PET-OMAD-S (machine-learned potential) predicts that HfSi₂C₃ in Imm2, No. 44 has a formation energy from the elements of 0.26 eV per atom.

Measurements on CaZrO3 (Pnma) find a formation enthalpy of -1776 kJ/mol, or -3.682 eV/atom (powder, 298.15 K, hydrofluoric acid solution calorimetry). GGA-PBEsol predicts that cubic perovskite CaZrO₃ has a formation energy from the elements of -3.19 eV per atom.